Calculated properties

Compound	Symmetry	Method	Result	observed
PbTi₂SnO₆	#160	GGA-PBEsol	density 6.957 g/cm³; mean distance to the nearest neighbour 1.961 Å; lattice constant a 5.559 Å; lattice constant c 13.85 Å; mean distance from the Ti site to its 6 nearest neighbours 1.994 Å	-
HgCd₃SeTe₃	#160	r²SCAN	density 6.144 g/cm³; mean distance to the nearest neighbour 2.771 Å; lattice constant a 4.576 Å; lattice constant c 44.69 Å; mean distance from the Hg site to its 4 nearest neighbours 2.775 Å	-
Be4Zn4S5Se3	P3m1	r²SCAN	density 3.990 g/cm³; mean distance to the nearest neighbour 2.226 Å; lattice constant a 3.704 Å; lattice constant c 24.34 Å; mean distance from the Be site to its 4 nearest neighbours 2.224 Å	-
CaCu₂S₂	#164	HSE	density 4.396 g/cm³; mean distance to the nearest neighbour 2.484 Å; lattice constant a 3.934 Å; lattice constant c 6.520 Å; mean distance from the Ca site to its 6 nearest neighbours 2.817 Å	a = 3.94, c = 6.523 Å (single crystal, single-crystal X-ray diffraction)
SrCaGa	#129	r²SCAN	density 3.233 g/cm³; mean distance to the nearest neighbour 3.212 Å; lattice constant a 4.919 Å; lattice constant c 8.382 Å; mean distance from the Ga site to its 9 nearest neighbours 3.394 Å	-
ordered HgS₀.₁₂₅Se₀.₈₇₅	#156	r²SCAN	density 7.800 g/cm³; mean distance to the nearest neighbour 2.655 Å; lattice constant a 4.349 Å; lattice constant c 28.46 Å; mean distance from the Hg site to its 4 nearest neighbours 2.665 Å	-
HfSnO4	C2/m	r²SCAN	density 7.227 g/cm³; mean distance to the nearest neighbour 2.050 Å; lattice constant a 11.18 Å; lattice constant b 3.999 Å; lattice constant c 7.966 Å; β of the conventional cell 111.2 °	-
NaScGeO₄	#82	r²SCAN	density 3.013 g/cm³; mean distance to the nearest neighbour 1.876 Å; lattice constant a 5.040 Å; lattice constant c 8.876 Å; mean distance from the Sc site to its 4 nearest neighbours 1.968 Å	-
ordered Si₀.₃₇₅Ge₀.₆₂₅	#160	r²SCAN	density 4.273 g/cm³; mean distance to the nearest neighbour 2.402 Å; lattice constant a 3.947 Å; lattice constant c 38.66 Å; mean distance from the Si site to its 4 nearest neighbours 2.395 Å	-
Ba₂CaMgZn₂Se₆	#12	r²SCAN	density 4.919 g/cm³; mean distance to the nearest neighbour 2.663 Å; lattice constant a 14.10 Å; lattice constant b 4.189 Å; lattice constant c 10.79 Å; β of the conventional cell 91.64 °	-
Hf₂ZnGa	#225	r²SCAN	density 11.43 g/cm³; mean distance to the nearest neighbour 2.853 Å; lattice constant a 6.589 Å; mean distance from the Zn site to its 8 nearest neighbours 2.853 Å	-
PdCu₄Bi	#216	r²SCAN	density 10.91 g/cm³; mean distance to the nearest neighbour 2.613 Å; lattice constant a 7.026 Å; mean distance from the Bi site to its 16 nearest neighbours 2.947 Å	-
Sn	Cmcm	r²SCAN	density 5.170 g/cm³; mean distance to the nearest neighbour 2.829 Å; lattice constant a 4.639 Å; lattice constant b 12.91 Å; lattice constant c 15.28 Å; mean distance from the Sn site to its 4 nearest neighbours 2.848 Å	Sn (white tin, I41/amd): density 7.29 g/cm³ (288 K)
In₂GaP₂Bi	#8	r²SCAN	density 5.777 g/cm³; mean distance to the nearest neighbour 2.509 Å; lattice constant a 14.13 Å; lattice constant b 4.225 Å; lattice constant c 6.050 Å; β of the conventional cell 114.8 °	-
AgCd₂GaSe₃S	#8	r²SCAN	density 5.374 g/cm³; mean distance to the nearest neighbour 2.438 Å; lattice constant a 8.505 Å; lattice constant b 8.515 Å; lattice constant c 7.097 Å; β of the conventional cell 126.2 °	-
PbGeTe3	P-31m	r²SCAN+rVV10	density 6.738 g/cm³; mean distance to the nearest neighbour 2.678 Å; lattice constant a 7.290 Å; lattice constant c 7.096 Å; mean distance from Pb to its 6 nearest neighbours 3.182 Å	-